Q: What does DFT (PBEsol) give for TaZrTi2O8 [Cmm2] (remark: doubtful)?
A: The density of states within about 0.4 eV of the Fermi level is 0.342 states/eV per atom and the spin polarisation near the Fermi level is 56.29 %.

Task: estimate the DFT (PBE) result for ordered Al0.25In0.25Ga0.5As [P-4m2, No. 115] (ε_[110] = -0.75%, uniaxial).
Answer: calculated band gap 0.51 eV

Q: What does DFT (PBEsol) give for Ga2NAs [P3m1, No. 156]?
A: The density is 5.702 g/cm³, the mean distance to the nearest neighbour is 2.091 Å, the lattice constant a is 3.571 Å, the lattice constant c is 6.024 Å and the mean distance from the As site to its 4 nearest neighbours is 2.370 Å.

Task: estimate the SCAN result for Fe3NiN [Pm-3m, No. 221] (P = 6 GPa).
Answer: magnetic moment 1.69 μB/atom
As measured, Fe3NiN (Pm-3m) at ambient pressure has a saturation moment per atom of 1.43 μB (powder).

Task: estimate the r2SCAN meta-GGA result for Sn3SiO8 [C2/m] (-0.5% biaxial strain in the (001) plane).
Answer: hole mass (harmonic mean over directions) 1.519 m_e, energy relative to the unstrained cell 0.651 meV/atom and mean in-plane stress, positive in tension -1.694 GPa

Q: What does DFT (PBE) give for Y2GeO5 [C2/c, No. 15] (+1.6% equibiaxial strain in (001)) (remark: doubtful)?
A: The hole mass (harmonic mean over directions) is 2.198 m_e.

Q: What does DFT-LDA give for GeSi11 [C2, No. 5]?
A: The volume is 19.8 Å³/atom.

Task: estimate the DFT-LDA result for CdZnV2O7 [C2, No. 5] (+1.5% equibiaxial strain in (001)).
Answer: longest distance from Zn to its first shell of neighbours 2.122 Å and strain normal to the (001) plane -1.773 %